Calculated properties

VW2CN2 in P-6m2
functional: PBEsol
volume: 9.6 Å3/atom

PbTiAlSnO6 in Pm
functional: MACE-MPA-0 (machine-learned potential)
remark: doubtful: it relaxed to a cell whose proportions differ from the given one's by over 8%
volume: 13.1 Å3/atom

hcp Sn in P63/mmc
functional: PBEsol
volume: 26.3 Å3/atom
experiment: Sn (I41/amd): volume = 27.06 Å³/atom (298 K, diffraction)

SrPdIn4 in P21/m
functional: PBEsol
remark: doubtful: it relaxed to a cell whose proportions differ from the given one's by over 8%
volume: 24.0 Å3/atom

MgAlGaSnAs4 in I-4
functional: r2SCAN
volume: 25.1 Å3/atom

Ni2MnFe in C2
functional: MEAM (force field)
volume: 11.6 Å3/atom

NbSn2Se2S4 in C2/m
functional: r2SCAN+D3(BJ)-ATM
volume: 23.7 Å3/atom

Sc4P2SeS in C2/c
functional: PET-OMAD-S (machine-learned potential)
volume: 18.2 Å3/atom

Fe13Co2Ir in P4/mmm
functional: PBEsol
volume: 11.3 Å3/atom

Ir3Cu4Al3 in P2/m
functional: PET-OMat-S (machine-learned potential)
volume: 14.0 Å3/atom

Pd3Au3Ga2 in P-62m
functional: r2SCAN
volume: 15.8 Å3/atom

CdIn4Sn4 in Cm
functional: SevenNet-0 (machine-learned potential)
volume: 27.6 Å3/atom

Pd3Rh4PtAg4 in Cm
functional: MACE-MPA-0 (machine-learned potential)
volume: 15.8 Å3/atom

RhAg6Au2 in Immm
functional: r2SCAN
volume: 16.9 Å3/atom

CdPb3SSeTe2 in Fmmm
functional: PBEsol
volume: 30.1 Å3/atom

Sc3RuCoAl4 in P-6
functional: r2SCAN
volume: 16.8 Å3/atom

Hf2CoSi2 in C2/m
functional: PET-OMat-S (machine-learned potential)
volume: 15.6 Å3/atom

Hg4Pd5 in I4/mmm
functional: MACE-MPA-0 (machine-learned potential)
volume: 18.1 Å3/atom

ZrMoGe in Pnma
functional: PET-MAD-S 1.6 (machine-learned potential)
volume: 17.6 Å3/atom

Eu5Pd2 in C2/c
functional: r2SCAN
volume: 31.7 Å3/atom

SrGaTaO5 in C2/c
functional: PBEsol
volume: 13.6 Å3/atom

Na2ZnPH in P21/m
functional: HSE06
volume: 17.2 Å3/atom

ordered SnSe0.75S0.25Te in Cm
functional: r2SCAN+rVV10
volume: 29.2 Å3/atom

BaSr3CaZn in I4/mmm
functional: r2SCAN
volume: 46.1 Å3/atom